Compound, Symmetry, Case, Theory, Remark, Volume [Å³/atom], experiment
CuAgCd10, P4/mmm, 2 + 2 superlattice, DFT (PBEsol), -, 19.3, -
CdHgTe2, P3m1, 1 + 1 superlattice, hybrid DFT (HSE06), -, 35.4, -
Fe4Pt6CoNi, "P4/mmm, No. 123", superlattice with a 2 + 2 repeat, PET-OMat-S (machine-learned potential), -, 13.8, -
Sb3S2, R-3m, -, DFT (PBEsol), -, 24.9, -
diindium sulfide, "R-3m, No. 166", -, DFT (PBEsol), -, 24.1, -
Cu2AlB2, "Cmmm, No. 65", -, DFT (r2SCAN), -, 10.5, -
CoNi, "P4/nmm, No. 129", superlattice with a 2 + 2 repeat, DFT-LDA, -, 10.0, -
molybdenum diphosphide, "Cmc21, No. 36", -, r2SCAN+D3(BJ), -, 14.5, -
IrSnPb, P4/mmm, 2 + 2 superlattice, DFT (PBEsol), -, 22.6, -
BaCuAs, "P63/mmc, No. 194", -, DFT (PBEsol), -, 24.5, -
HfW2N, "P4/nmm, No. 129", -, DFT (r2SCAN), -, 13.9, -
Cs2PdBiSb, "Amm2, No. 38", superlattice with a 1 + 1 repeat, DFT (PBEsol), -, 38.8, -
tetragonal yttrium disilicide, -, -, DFT (PBEsol), -, 18.7, YSi2 (P6/mmm): volume 17.71 Å³/atom (diffraction)
Pd2B, "Pnnm, No. 58", -, DFT (r2SCAN), -, 12.7, volume 12.47 Å³/atom (diffraction)
Pt6AgAu, "P4/mmm, No. 123", superlattice with a 3 + 3 repeat, DFT (r2SCAN), -, 15.7, -
FeB-type TiSi, Pnma, -, DFT (PBEsol), -, 14.5, -
ordered Mg0.5Zn0.5CN2, "R-3m, No. 166", superlattice with a 2 + 2 repeat, DFT (PBEsol), -, 10.7, -
Ru2Ni4Al2C, "P4/mmm, No. 123", -, DFT (r2SCAN), -, 11.5, -
ordered Zr0.5Ti0.5Ni2, "Cmmm, No. 65", -, EAM (force field), doubtful: it relaxed to a cell whose proportions differ from the given one's by over 8%, 13.3, -
NiPtGe4, "P21212, No. 18", superlattice with a 2 + 2 repeat, SG4, -, 16.2, -
ordered In0.25Ga0.25Al0.5Sb, "P222, No. 16", -, DFT (r2SCAN), -, 24.5, -
Ag2B, "P63/mmc, No. 194", -, DFT (r2SCAN), -, 14.2, -
La2Au2AlInGa4, Pmm2, 1 + 1 superlattice, MACE-MPA-0 (machine-learned potential), -, 21.9, -
Nb2Mo2C3, R-3m, 2 + 2 superlattice, PET-OMAD-S (machine-learned potential), -, 11.7, -